DFT results

With r2SCAN0, we obtain for F6MgSi in P312, no. 149 a formation energy per atom of -3.69 eV atom⁻¹. With DFT (PBE), we obtain for Sc3Y in P63/mmc, no. 194 a formation energy per atom of 0.02 eV atom⁻¹. Calculations on GeMgMn in P-62m, no. 189 with DFT (r2SCAN) yield a formation energy per atom of -0.24 eV atom⁻¹. With r2SCAN+U, we obtain for Cr3F8 in C2/m a formation energy per atom of -2.92 eV atom⁻¹. Calculations on Bi2Sb4Se3Te6 in P-3m1, no. 164 with r2SCAN+D4 yield a formation energy per atom of -0.23 eV atom⁻¹. Calculations on MnO3Pb in R-3, no. 148 with r2SCAN+U yield a formation energy per atom of -1.70 eV atom⁻¹. Calculations on Zr5As2Te4 in R-3m with r2SCAN+rVV10 yield a formation energy per atom of -1.17 eV atom⁻¹. With DFT (r2SCAN), we obtain for Pr2Mg7Bi6 in P3m1 a formation energy per atom of -0.49 eV atom⁻¹. Calculations on CsAuOF2 in P21/m with hybrid DFT (HSE06) yield a formation energy per atom of -1.41 eV atom⁻¹. Calculations on Au3Mo3Se7I7 in R3 with DFT (r2SCAN) yield a formation energy per atom of -0.33 eV atom⁻¹. With DFT (r2SCAN), we obtain for C2HfNb3Re4 in P4mm, no. 99 a formation energy per atom of -0.43 eV atom⁻¹. With r2SCAN+rVV10, we obtain for HKMnS in Cc, no. 9 a formation energy per atom of -0.79 eV atom⁻¹. Calculations on AlCaN3Ti in P63mc, no. 186 with DFT (PBE) yield a formation energy per atom of -1.27 eV atom⁻¹. With DFT (r2SCAN), we obtain for cubic FOY in F-43m, no. 216 a formation energy per atom of -4.16 eV atom⁻¹. Experimentally, FOY (R-3m) has a formation enthalpy of -1235 kJ/mol (powder, 298 K, oxide melt drop solution calorimetry). Calculations on Fe2OF3 in C2/m with r2SCAN+rVV10 yield a formation energy per atom of -2.28 eV atom⁻¹. Calculations on F6O6P4 in R3, no. 146 with r2SCAN+D4 yield a formation energy per atom of -2.36 eV atom⁻¹. Calculations on ordered Na2.5Li0.5Bi in R3m, no. 160 with r2SCAN+rVV10 yield a formation energy per atom of -0.50 eV atom⁻¹. Calculations on ErPbRh in P-62m, no. 189 with DFT (PBE) yield a formation energy per atom of -0.64 eV atom⁻¹. Calculations on MoSbTe2 in P-3m1, no. 164 with r2SCAN+D4 yield a formation energy per atom of -0.14 eV atom⁻¹. Calculations on Ca7Mg3O10 in P1, no. 1 with r2SCAN+U yield a formation energy per atom of -3.13 eV atom⁻¹. With DFT (r2SCAN), we obtain for IrRhSn2Ta2 in I-42d, no. 122 a formation energy per atom of -0.57 eV atom⁻¹. Calculations on N2ScTi in R-3m, no. 166 with DFT (r2SCAN) yield a formation energy per atom of -2.06 eV atom⁻¹. Calculations on KNa5O3 in P3m1, no. 156 with hybrid DFT (HSE06) yield a formation energy per atom of -1.13 eV atom⁻¹. Calculations on B8NaY in Cmmm, no. 65 with DFT (r2SCAN) yield a formation energy per atom of -0.36 eV atom⁻¹.